formula  symmetry  method  remark  result  observed
skutterudite CoAs₃  Im-3  BLYP  -  B0 93 GPa  bulk modulus = 101 GPa (skutterudite)
wurtzite BeO  -  revPBE+D3  the highest polar mode's  TO phonon wavenumber at the Brillouin zone centre 743 1/cm  zone-centre TO phonon = 678 cm⁻¹ (wurtzite, A1, Raman spectroscopy)
tetragonal BiOI  P4/nmm  revPBE  it relaxed far from the starting structure  mean atomic volume 34 A^3/atom  volume = 24.16 Å³/atom (diffraction)
TmPt₂  Fd-3m  HSEsol  4f moments left out  net magnetization 0.0 μB/atom  -
KClO4  Pnma  B3LYP  -  a-axis length 8.990 Å; b lattice parameter 5.850 Å; unit-cell edge length c 7.410 Å  a = 8.82 Å (oP24, on the paper's own axes)
cubic Hf3N4  I-43d  AM05  -  ΔHf -1.6 eV atom⁻¹  -
Ba₅In₄Te₄S₇  Imm2  B3LYP  -  mean atomic volume 34 A^3/atom  volume = 31.43 Å³/atom (293 K, diffraction)
BiVO₂(SeO₃)₂  P2₁/c  PBEsol  -  ΔHf -1.4 eV atom⁻¹  -
wurtzite GaN  P63mc  HSE06  -  total (electronic + ionic) dielectric constant 10  static permittivity = 9 (hexagonal, 298 K)